PET-OMAD-S (machine-learned potential) predicts that body-centered cubic Nb (at 3 GPa) has a longitudinal speed of sound in a polycrystal of 4.590 km/s, a transverse speed of sound in a polycrystal of 1.622 km/s and an elastic Debye temperature of 212.6 K. Experimentally, Nb (Im-3m) at ambient pressure has a longitudinal speed of sound of 5.03 km/s (ultrasonic) and a Debye temperature of 275 K (low-temperature value). Experimentally, Nb (bcc, Im-3m) at ambient pressure has a transverse speed of sound of 2100 m/s, or 2.1 km/s.

PET-OMAD-S (machine-learned potential) gives HfNiGe (space group F-43m) a longitudinal speed of sound in a polycrystal of 4.796 km/s, a transverse speed of sound in a polycrystal of 2.626 km/s and an elastic Debye temperature of 344.5 K.

PET-OMAD-S (machine-learned potential) predicts that LiAl (space group Fd-3m) (using the LiZn cell parameters) has a longitudinal speed of sound in a polycrystal of 8.146 km/s, a transverse speed of sound in a polycrystal of 4.643 km/s and an elastic Debye temperature of 639.4 K.

PET-OMAD-S (machine-learned potential) gives half-Heusler LiAlGe a longitudinal speed of sound in a polycrystal of 5.924 km/s, a transverse speed of sound in a polycrystal of 3.623 km/s and an elastic Debye temperature of 457.8 K.

PBEsol gives PbF₂ (space group Fm-3m) a longitudinal speed of sound in a polycrystal of 3.709 km/s, a transverse speed of sound in a polycrystal of 1.739 km/s and an elastic Debye temperature of 226.5 K. Experimentally, it has a longitudinal speed of sound of 3.431 km/s (fluorite, 300 K, Hill average of single-crystal elastic constants, ultrasonic pulse), a transverse speed of sound of 1.717 km/s (fluorite, single crystal, 300 K, Hill average of single-crystal constants, ultrasonic pulse) and a Debye temperature of 225 K (cubic, single crystal).

PET-OMAD-S (machine-learned potential) gives LiGa3 (space group Pm-3m) a longitudinal speed of sound in a polycrystal of 3.924 km/s, a transverse speed of sound in a polycrystal of 1.709 km/s and an elastic Debye temperature of 228.7 K.

MACE-MPA-0 (machine-learned potential) predicts that ZnLa (space group Pm-3m) has a longitudinal speed of sound in a polycrystal of 3.386 km/s, a transverse speed of sound in a polycrystal of 1.855 km/s and an elastic Debye temperature of 206.2 K.

PBEsol predicts that rock salt SrTe (ε_biax = +1.2% in the (111) plane) has a longitudinal speed of sound in a polycrystal of 3.566 km/s, a transverse speed of sound in a polycrystal of 2.087 km/s and an elastic Debye temperature of 207.7 K.

PET-OMAD-S (machine-learned potential) gives TiMo (space group Pm-3m) a longitudinal speed of sound in a polycrystal of 4.856 km/s, a transverse speed of sound in a polycrystal of 1.497 km/s and an elastic Debye temperature of 204.6 K.

PBEsol gives AlBN2 (space group R3m) (-3% biaxial strain in the (11-20) plane) a longitudinal speed of sound in a polycrystal of 11.67 km/s, a transverse speed of sound in a polycrystal of 6.281 km/s and an elastic Debye temperature of 1049 K.

PBEsol gives ZnO (space group F-43m) (ε_biax = +3% in the (111) plane) a longitudinal speed of sound in a polycrystal of 5.693 km/s, a transverse speed of sound in a polycrystal of 2.767 km/s and an elastic Debye temperature of 402.4 K. Experiment gives unstrained ZnO (wurtzite, P63mc) a Debye temperature of 400 K (300 K). Experiment gives unstrained ZnO (zincite, P63mc) a longitudinal speed of sound of 6.4 km/s and a transverse speed of sound of 2.803 km/s (polycrystal, 298 K, 99% dense, ultrasonic interferometry).

PET-OMAD-S (machine-learned potential) gives half-Heusler MgAuSn a longitudinal speed of sound in a polycrystal of 3.635 km/s, a transverse speed of sound in a polycrystal of 1.899 km/s and an elastic Debye temperature of 225.8 K.

PBEsol predicts that LaSnPb₂ (space group P4/mmm) has a longitudinal speed of sound in a polycrystal of 3.064 km/s, a transverse speed of sound in a polycrystal of 1.633 km/s and an elastic Debye temperature of 178.3 K.

PET-OMAD-S (machine-learned potential) predicts that PdAsSe (space group P2₁3) has a longitudinal speed of sound in a polycrystal of 4.433 km/s, a transverse speed of sound in a polycrystal of 2.165 km/s and an elastic Debye temperature of 272.5 K.

PBEsol gives inverse perovskite Ti₃InN a longitudinal speed of sound in a polycrystal of 5.790 km/s, a transverse speed of sound in a polycrystal of 2.314 km/s and an elastic Debye temperature of 321.6 K.

PBEsol predicts that Zr2NbB6 (space group R-3m) has a longitudinal speed of sound in a polycrystal of 9.481 km/s, a transverse speed of sound in a polycrystal of 6.033 km/s and an elastic Debye temperature of 925.1 K.

PBEsol predicts that IrPt₃ (space group Pm-3m) has a longitudinal speed of sound in a polycrystal of 4.592 km/s, a transverse speed of sound in a polycrystal of 2.244 km/s and an elastic Debye temperature of 306.1 K.

PBEsol gives Zr₄CN₃ (space group Pm-3m) a longitudinal speed of sound in a polycrystal of 8.225 km/s, a transverse speed of sound in a polycrystal of 4.849 km/s and an elastic Debye temperature of 698.0 K.

LDA gives Al₄AsP₃ (space group P-43m) a longitudinal speed of sound in a polycrystal of 7.285 km/s, a transverse speed of sound in a polycrystal of 4.064 km/s and an elastic Debye temperature of 491.4 K.

PBEsol predicts that Nb2MoB6 (space group R-3m) has a longitudinal speed of sound in a polycrystal of 8.910 km/s, a transverse speed of sound in a polycrystal of 5.251 km/s and an elastic Debye temperature of 834.4 K.

PET-OMAD-S (machine-learned potential) gives FeSi-type TcSi a longitudinal speed of sound in a polycrystal of 6.780 km/s, a transverse speed of sound in a polycrystal of 3.578 km/s and an elastic Debye temperature of 503.8 K.

PET-OMAD-S (machine-learned potential) gives B3 AlAs a longitudinal speed of sound in a polycrystal of 5.608 km/s, a transverse speed of sound in a polycrystal of 3.146 km/s and an elastic Debye temperature of 367.0 K. Experiment gives it a longitudinal speed of sound of 5.7 km/s (approximate, derived from GaAs/AlAs superlattice line frequencies with elastic model, along growth axis, Raman folded acoustic phonons) and a Debye temperature of 417 K (cubic, 300 K).

PBEsol gives zinc blende SnGe (ε_biax = -0.8% in the (001) plane) a longitudinal speed of sound in a polycrystal of 4.143 km/s, a transverse speed of sound in a polycrystal of 2.345 km/s and an elastic Debye temperature of 254.9 K.

PET-OMAD-S (machine-learned potential) gives fcc Rh (at 10 GPa) a longitudinal speed of sound in a polycrystal of 6.925 km/s, a transverse speed of sound in a polycrystal of 3.945 km/s and an elastic Debye temperature of 554.6 K. In experiments on Rh (Fm-3m) at ambient pressure, the longitudinal speed of sound is 6 km/s (polycrystal), the transverse speed of sound is 3470 m/s and the Debye temperature is 480 K (compiled low-temperature limit).

PET-OMAD-S (machine-learned potential) predicts that In₄SbN₃ (space group P-43m) has a longitudinal speed of sound in a polycrystal of 4.499 km/s, a transverse speed of sound in a polycrystal of 2.157 km/s and an elastic Debye temperature of 268.6 K.

PBEsol predicts that LaYS₂ (space group P4/mmm) has a longitudinal speed of sound in a polycrystal of 5.356 km/s, a transverse speed of sound in a polycrystal of 2.867 km/s and an elastic Debye temperature of 337.7 K.

SevenNet-l3i5 (machine-learned potential) predicts that CdZn₃O₄ (space group P-43m) has a longitudinal speed of sound in a polycrystal of 5.315 km/s, a transverse speed of sound in a polycrystal of 2.304 km/s and an elastic Debye temperature of 325.8 K.

PET-OMAD-S (machine-learned potential) gives KH (space group Fm-3m) a longitudinal speed of sound in a polycrystal of 4.338 km/s, a transverse speed of sound in a polycrystal of 2.670 km/s and an elastic Debye temperature of 312.9 K.

PBEsol gives Ga₄AsP₃ (space group P-43m) a longitudinal speed of sound in a polycrystal of 5.751 km/s, a transverse speed of sound in a polycrystal of 3.359 km/s and an elastic Debye temperature of 404.0 K.

PET-OMAD-S (machine-learned potential) gives B₄As₃N (space group P-43m) a longitudinal speed of sound in a polycrystal of 8.316 km/s, a transverse speed of sound in a polycrystal of 5.151 km/s and an elastic Debye temperature of 750.2 K.

PBEsol gives zinc-blende AlP (space group F-43m) (-1% biaxial strain in the (001) plane) a longitudinal speed of sound in a polycrystal of 7.984 km/s, a transverse speed of sound in a polycrystal of 4.391 km/s and an elastic Debye temperature of 534.8 K. When unstrained AlP (F-43m) is measured, the Debye temperature is 687 K (300 K).

LDA gives Ba₃Zn₂Cd (space group P-3m1) a longitudinal speed of sound in a polycrystal of 2.984 km/s, a transverse speed of sound in a polycrystal of 1.722 km/s and an elastic Debye temperature of 180.3 K.